Computed values

LiSr3Ru2O9 [P-3, no. 147], Ba substitutional on Sr (BaSr) (site 1 of 2), 1 in 9 by r2SCAN (remark: doubtful: the cell's symmetry or starting geometry may have kept it from a lower structure) => substitutional energy 0.09 eV
ordered GaSe0.5S0.5 [P2/m, no. 10], 2D sheet, 2 layers by HSE06+D3(BJ) => EA 3.54 eV
2H delafossite CuAlO2, Mn substitutional on Cu (MnCu), 1 in 8 by r2SCAN => a-axis length 2.845 Å, lattice constant c 11.36 Å, mean dopant-site bond length (CN = 2) 1.906 Å, atomic volume change ΔΩ/Ω_0 0.631 %
CoCrAs2 [Pmn21, no. 31], (100) surface, 10.4 Å film by HSE06 => electronic density of states near the Fermi level (within about 0.2 eV) 0.294 states/eV per atom, spin polarization near the Fermi level 22.96 %, max. atomic spin moment m_s 3.420 μB
Sc6Ge2PS3 [P-1, no. 2], I substitutional on S (IS) (site 2 of 2), 1 in 9 by HSE06 => electronic density of states near the Fermi level (within about 0.4 eV) 0.216 states/eV per atom
Ru2Si [Pnma], Pb substituting for Ru (site 2 of 2), 1 in 16 by HSE06 => electronic density of states near the Fermi level (within about 0.4 eV) 0.417 states/eV per atom
Ca4Sn3GeN8 [R-3m], neutral Ca vacancy (site 1 of 2), 32-atom cell, from the pure elements by HSE06 (remark: doubtful: it includes the strain energy of another functional's geometry) => ΔE_f 6.00 eV
WIr, (110)-oriented film, about 8 Å thick ({100} on the underlying cubic axes), with Co for the outermost Ir by HSE06 (remark: doubtful) => work function 4.11 eV
GaS [R-3m, no. 166] by HSE06+D3(BJ) => computed width of the largest electronic gap close to E_F 2.414 eV, computed gap between the highest occupied and lowest unoccupied levels 2.414 eV; vs observed: GaS (3-layer polytype, R-3m): band gap = 2.55 eV (film, room-temperature photoluminescence)
V5Se4 [I4/m, no. 87], Co substitutional on vanadium (Co_V) (12-fold site), 1 in 15 by PBEsol => substitutional energy 1.19 eV
Y3Ag3SnSe8 [R-3m], neutral Y vacancy, 30-atom cell, from the pure elements by PBEsol => ΔE_f 5.96 eV
NaMgIrH6 [F-43m, no. 216], neutral Na on the Mg site (NaMg), 36-atom cell by mTASK => total spin moment m_s of the cell 1 μB, max. atomic spin moment m_s 0.183 μB
CaRuCoSi2 [I-4m2], (100) surface, 6.0 Å film by PBEsol => electronic density of states near the Fermi level (within about 0.2 eV) 0.807 states/eV per atom
CsCuS [Cmcm, no. 63], neutral S on the Cu site (SCu), 36-atom cell, from the pure elements by LDA (remark: doubtful: it includes the strain energy of another functional's geometry) => ΔE_f 0.39 eV
L12 Ni3In by HSE06 => electronic density of states near the Fermi level (within about 0.4 eV) 0.330 states/eV per atom, spin polarization near the Fermi level -17.76 %, max. atomic spin moment m_s 0.570 μB
3R-YCuO2, Sb substitutional on Cu (SbCu), 1 in 7 by r2SCAN => computed width of the largest electronic gap close to E_F 1.157 eV, computed gap between the highest occupied and lowest unoccupied levels 0.468 eV; vs observed: undoped YCuO2 (phase not stated): optical gap = 3.5 eV
Al2BP2As [I-4m2, no. 119] by PET-MAD-S 1.6+D3(BJ) (machine-learned potential) => lowest ω_opt(Γ) (< 0 if imaginary) 110.8 cm-1
Ni4Zn [I4/m, no. 87], (110) surface, 11.8 Å film by r2SCAN => magnetization M 0.45 μB/atom
ZrCu2In, (110)-oriented film, about 9 Å thick by LDA (remark: doubtful) => work function 4.45 eV
Mn2CoAl [F-43m, no. 216], Si substitutional on Co (SiCo), 1 in 8 by r2SCAN (remark: doubtful: the moment doesn't fit the electron count, so bands are partly filled on this k-mesh) => total spin moment m_s of the cell 68.46 μB, max. atomic spin moment m_s 3.857 μB
CsRbTe [P4/nmm, no. 129], Se substitutional on Te (SeTe), 1 in 8 by LDA (remark: doubtful: it includes the strain energy of another functional's geometry) => substitutional energy -0.06 eV
Ti2Si3C5 [Imm2], neutral C vacancy (next to 4 Si), 50-atom cell by r2SCAN => computed width of the largest electronic gap close to E_F 0.802 eV, computed gap between the highest occupied and lowest unoccupied levels 0.000 eV
Mg3MnO4 [Pmmm, no. 47], N substitutional on O (NO) (site 1 of 3), 1 in 16 by B3LYP (remark: doubtful) => total spin moment m_s of the cell 0.000 μB, max. atomic spin moment m_s 4.479 μB
K2PdSSe [Cm] by AM05 (remark: doubtful: it includes the strain energy of another functional's geometry) => ΔE_f -0.86 eV per atom
ordered Sc0.25In0.375Ga0.375N [Cm, no. 8], neutral In monovacancy (VIn) (site 2 of 3), 32-atom cell by HSE06 => computed width of the largest electronic gap close to E_F 1.286 eV, computed gap between the highest occupied and lowest unoccupied levels 1.286 eV, total spin moment m_s of the cell 3 μB, max. atomic spin moment m_s 0.724 μB
ordered MoS1.5Te0.5 [P-3m1, no. 164], neutral Mo monovacancy (VMo) (next to 6 S), 36-atom cell by r2SCAN+D3(BJ) => mean outward relaxation of the nearest neighbours around the defect 0.045 Å, largest atomic shift in the host crystal 0.337 Å
Ti2Sn3Se10 [C2/m], sheet, 1 layer by LDA (remark: doubtful) => electronic density of states near the Fermi level (within about 0.2 eV) 0.244 states/eV per atom
Sn2Si3Ge2C [Pm, no. 6] by r2SCAN => volume 21.2 A^3/atom
LaPd2GeSb [P4/nmm, no. 129], (110) surface, 8.9 Å film by LDA => work function 4.31 eV
Ti3TaGe2Si6 [C222, no. 21], neutral Si on the Ge site (SiGe), 24-atom cell by r2SCAN => electronic density of states near the Fermi level (within about 0.4 eV) 0.270 states/eV per atom
CaZrIr4Si4 [P4/mmm], Al substituting for Si (site 2 of 2), 1 in 16 by r2SCAN => electronic density of states near the Fermi level (within about 0.4 eV) 0.301 states/eV per atom
NiAu2 [C2/m, no. 12], (001) surface, 13.4 Å film by HSE06 (remark: doubtful: it includes the strain energy of another functional's geometry) => surface energy σ 0.85 J m⁻²